- CrCoIr$_2$ in Pmmn: DFT (r2SCAN) largest local moment 2.18 μ_B, volume magnetization μ$_{0M}$ 0.15 T, absolute value of the spin polarization at E$_F$ 41 %
- ErTiSi in P4/nmm: DFT (r2SCAN) (remark: 4f moments left out) largest local moment 0.67 μ_B, volume magnetization μ$_{0M}$ 0.09 T, absolute value of the spin polarization at E$_F$ 29 %, FM stabilisation energy against the most favourable competing order 27 meV per magnetic atom [expt.: ordered moment = 8.4 μB (for Er, give or take 0.5, at 2 K, by neutron diffraction, on a powder)]
- BaRh$_2$Cu in R$\bar{3}$m: DFT (r2SCAN) largest local moment 0.48 μ_B, volume magnetization μ$_{0M}$ 0.00 T, absolute value of the spin polarization at E$_F$ 0.00 %, FM stabilisation energy against the most favourable competing order -13 meV per magnetic atom
- Cr$_9$CoB$_6$ in I4/m: DFT (r2SCAN) largest local moment 1.56 μ_B, volume magnetization μ$_{0M}$ 0.00 T, absolute value of the spin polarization at E$_F$ 0.00 %, FM stabilisation energy against the most favourable competing order -21 meV per magnetic atom
- Fe6Ti4O15 in P-1: r2SCAN+U largest local moment 3.89 μ_B, volume magnetization μ$_{0M}$ 0.00 T, FM stabilisation energy against the most favourable competing order -84 meV per magnetic atom
- D022 VPt$_3$ in I4/mmm: DFT (r2SCAN) largest local moment 1.37 μ_B, volume magnetization μ$_{0M}$ 0.00 T, absolute value of the spin polarization at E$_F$ 0.00 %, FM stabilisation energy against the most favourable competing order -21 meV per magnetic atom [expt.: saturation moment per atom = 0.025 μB (4.2 K, high-field magnetization to 150 kOe); VPt3 (phase not stated): ordered moment = 1 μB (for V, 1.7 K, atomically ordered)]
- Ba2Ir3O8 in C2/m: DFT (r2SCAN) largest local moment 0.48 μ_B, volume magnetization μ$_{0M}$ 0.18 T
- Mn$_4$N$_3$ in I4/mmm: DFT (r2SCAN) largest local moment 3.33 μ_B, volume magnetization μ$_{0M}$ 0.13 T, absolute value of the spin polarization at E$_F$ 47 %, FM stabilisation energy against the most favourable competing order -198 meV per magnetic atom
- Sr$_2$ZnReO$_6$ in I4/m: DFT (r2SCAN) largest local moment 0.45 μ_B, volume magnetization μ$_{0M}$ 0.09 T, absolute value of the spin polarization at E$_F$ 100 %, FM stabilisation energy against the most favourable competing order 5 meV per magnetic atom
- MnAl$_3$ in P$\bar{1}$: DFT (r2SCAN) largest local moment 2.66 μ_B, volume magnetization μ$_{0M}$ 0.00 T, absolute value of the spin polarization at E$_F$ 0.00 %, FM stabilisation energy against the most favourable competing order -56.2 meV per magnetic atom
- ZrV2O6 in Cm: r2SCAN+U largest local moment 0.76 μ_B, volume magnetization μ$_{0M}$ 0.00 T, FM stabilisation energy against the most favourable competing order -5 meV per magnetic atom
- Nb$_2$Mn$_3$Os in P6$_3$/mmc: r2SCAN+rVV10 largest local moment 2.67 μ_B, volume magnetization μ$_{0M}$ 0.00 T, absolute value of the spin polarization at E$_F$ 0.00 %, FM stabilisation energy against the most favourable competing order -124 meV per magnetic atom
- Sr$_2$Ni$_8$P in Amm2: DFT (r2SCAN) (remark: the magnetic order is undecided) largest local moment 0.59 μ_B, volume magnetization μ$_{0M}$ 0.17 T, absolute value of the spin polarization at E$_F$ 37 %, FM stabilisation energy against the most favourable competing order 1 meV per magnetic atom
- La$_2$IrO$_6$ in P2$_1$2$_1$2$_1$: DFT (r2SCAN) largest local moment 1.10 μ_B, volume magnetization μ$_{0M}$ 0.00 T, FM stabilisation energy against the most favourable competing order -17 meV per magnetic atom
- MgRh$_2$Sb in Fm$\bar{3}$m: DFT (r2SCAN) largest local moment 0.39 μ_B, volume magnetization μ$_{0M}$ 0.15 T, absolute value of the spin polarization at E$_F$ 2 %, FM stabilisation energy against the most favourable competing order 12 meV per magnetic atom
- Cu$_3$VO$_6$ in Cmc2$_1$: r2SCAN+U largest local moment 0.70 μ_B, volume magnetization μ$_{0M}$ 0.00 T, FM stabilisation energy against the most favourable competing order -1 meV per magnetic atom